According to r2SCAN, lithium zinc nitride [F-43m, no. 216] has an E_form of -0.4 eV per atom. In the lab, LiZnN (F-43m) shows a formation enthalpy of -137 kJ/mol, or -0.475 eV/atom (powder, high-temperature oxide melt drop solution calorimetry).
According to r2SCAN, Mg4Zr [C2/m, no. 12] has a G of 28 GPa and a modulus of elasticity of 72 GPa.
According to r2SCAN, Mg8FeAl15O32 [R-3m, no. 166] has an E_form of -3.2 eV per atom.
At the r2SCAN level, antiperovskite Fe3PtN shows a ρ of 10.99 g/cm^3, a ΔE vs. competing phases of -8 meV atom⁻¹, a cohesive energy of 5.11 eV per atom and a DOS(EF) of 0.66 per eV per atom.
At the band alignment in G0W0 (on r2SCAN's bands) level, the (101) surface of InAl2N3 [Cm] (remark: from the mean of two faces 1.4 eV apart) shows a G₀W₀ ionization energy (IE) of the lowest-energy facet of 6.50 eV and an EA (G0W0) of 3.23 eV.
At the r2SCAN level, Mg2Zn [Cmcm, no. 63] shows a magnetic moment of 0.0 μB per atom.
At the r2SCAN level, the (101) surface of TiTaN [P2/m] shows a surface energy of 2.6 J/m^2.
According to r2SCAN, CoNiAs [Amm2, no. 38] has a K0 of 156 GPa.
According to r2SCAN, Pt5Ge2 [C2/c, no. 15] has a ρ of 16.40 g/cm^3, a ΔE vs. competing phases of 3 meV atom⁻¹, a cohesive energy of 5.53 eV per atom and a DOS(EF) of 0.47 per eV per atom.
According to r2SCAN, TbPd2Sn [Fm-3m, no. 225] has a mean atomic volume of 19 Å³ per atom. Measurements on it find a volume of 19.10 Å³/atom (diffraction).
At the r2SCAN level, the (1 1 0) surface of MnIrAl2 [P4/mmm, no. 123] (slab: large) shows a ΔE_F* (r2SCAN) of -1.443 eV.
At the r2SCAN+rVV10 (on a learned potential's structures, which DFT didn't relax again where its forces were small, with any size correction from that potential's own relaxations) level, Sc5SbTe5 [C2/m] (ion: H, by: interstitial, directions: 1) shows a migration energy Em of H_i along the easiest route of 0.23 eV.
At the r2SCAN level, the (2 1 0) surface of NbNiSi [Pnma, no. 62] (nonmagnetic calculation) shows a surface energy of 2.4 J/m^2.
According to r2SCAN+rVV10, the (0 0 1) surface of Pb23MgO24 [Amm2, no. 38] has a surface energy of 0.2 J/m^2.
At the PBEsol level, D019 trititanium aluminide shows a K0 of 122 GPa. Measurements on Ti3Al (P63/mmc) find a bulk modulus of 113 GPa.
At the r2SCAN level, the (11-20) surface of La3Ir2 [R-3] shows a surface energy of 0.8 J/m^2.
According to r2SCAN+U, K2FeF5 [C2/m, no. 12] has a maximum local magnetic moment of 4.03 Bohr magnetons, a magnetic polarization J of 0.00 T and a magnetic energy difference ΔE = E_other − EFM (lowest-energy other order) of -39 meV per magnetic atom. Experiment gives K2FeF5 (Pna21) an ordered moment of 3 μB (for Fe, neutron diffraction).
At the r2SCAN level, Ti3NbPb2C2 [P3m1] shows a mean atomic volume of 16 Å³ per atom.
At the r2SCAN level, MnZn2 [I41/amd] shows an E_form of -0.1 eV per atom.
According to r2SCAN+rVV10, EuY2O4 [Fd-3m, no. 227] has a maximum local magnetic moment of 6.58 Bohr magnetons, a magnetic polarization J of 0.00 T and a magnetic energy difference ΔE = E_other − EFM (lowest-energy other order) of -4 meV per magnetic atom.
According to r2SCAN+U+rVV10, AgVP2Se6 [P1] has a ρ of 4.90 g/cm^3.
At the the study of a defect in HSE06 (with r2SCAN+rVV10's lattice and size correction) level, Mg-site Bi in Mg2CdZnSe4 [I-42m, no. 121] shows a donor level below the CBM (HSE06) of 0.43 eV and a HSE06-calculated depth ΔE of the deepest defect level from the closer of Ec and Ev of 0.43 eV.
At the r2SCAN level, the (0001) surface of Ag3In2 [P-3m1, no. 164] shows a WF of 4.3 eV.
At the r2SCAN level, a neutral vacancy on the O sublattice in Ca2CoIrO6 [P21/c, no. 14] shows a change in total cell magnetization due to one vacancy of 0.00 Bohr magnetons.